Calculated properties

Q: What does PBE+D3(BJ) give for SiO2 (No. 181)?
A: The atomic volume is 13.8 A^3/atom.
In experiments on SiO2 (P6422), the volume is 13.23 Å³/atom (diffraction).

Task: estimate the DFT-PBEsol result for TiSiO4 (Pmc21).
Answer: atomic volume 18.7 A^3/atom